First-principles data

Task: estimate the PBEsol result for sphalerite-type AlN with Ca and Zr occupying 25% and 25% of the cation sublattice, respectively (fully relaxed Al24Ca12Zr12N48 supercell, one special quasi-random structure) (remark: not checked against measurements).
Answer: cell length a 4.726 angstrom

Task: estimate the r²SCAN+rVV10 result for anatase (TiO2)_8 containing 4 substitutional Zr at Ti positions (space group P21, single quasi-random configuration, relaxed stress-free cell, referred to ideal anatase axes with a ≤ b) (remark: not checked against measurements).
Answer: a-axis length 3.890 angstrom, b-axis length 3.890 angstrom, c 10.142 angstrom, cell volume per formula unit 38.36 Å3 and max(abs(α − 90°), abs(β − 90°), abs(γ − 90°)) 0.6 °

Task: estimate the PBEsol result for perovskite SrSnO3 ((001) film at +1% biaxial strain, space group Pnma, pseudocubic axes a ≤ b) (remark: not checked against measurements).
Answer: a-axis length 4.085 angstrom, b-axis length 4.085 angstrom, c 4.011 angstrom, cell volume per formula unit 66.92 Å3 and avg. ∠M–X–M (X = anion linking MX₆ octahedra) 155.9 °

Task: estimate the r2SCAN result for YNiAl (space group P-62m).
Answer: cell length a 6.969 angstrom and c 3.863 angstrom
Measurements on it find a = 7.045, c = 3.845 Å (hexagonal ZrNiAl type, 300 K, powder XRD).

Q: What does r2SCAN give for LaMg2Ni (space group Cmcm, #63) (axes a < c < b)?
A: The cell length a is 4.295 angstrom, the cell length b is 10.092 angstrom and the c is 8.236 angstrom.
In experiments on it, a = 4.227, b = 10.303, c = 8.36 Å (on the paper's own axes).

Task: estimate the PBEsol result for perovskite-type SrTiO3 in which hafnium replaces 1 of the titanium atoms in 4 formula units ((111) film clamped to the lattice of SrRuO3, space group P1, pseudocubic axes a ≤ b ≤ c) (remark: not checked against measurements; for one orientation of the dopants).
Answer: a-axis length 3.907 angstrom, b-axis length 3.917 angstrom, c 3.948 angstrom, cell volume per formula unit 60.40 Å3, avg. ∠M–X–M (X = anion linking MX₆ octahedra) 166.0 ° and max(abs(α − 90°), abs(β − 90°), abs(γ − 90°)) 0.9 °

Task: estimate the r²SCAN+rVV10 result for wurtzite AlN with Sc on 8.33% of the cation sites ((0001) film at +3% biaxial strain, one quasi-random Al44Sc4N48 cell) (remark: not checked against measurements).
Answer: cell length a 3.236 angstrom and lattice parameter c 4.870 angstrom

Task: estimate the r²SCAN+rVV10 result for magnesium-doped zinc blende ZnO, 41.7 at.% on the cation sublattice (fully relaxed Zn28Mg20O48 supercell, one special quasi-random structure) (remark: not checked against measurements).
Answer: cell length a 4.542 angstrom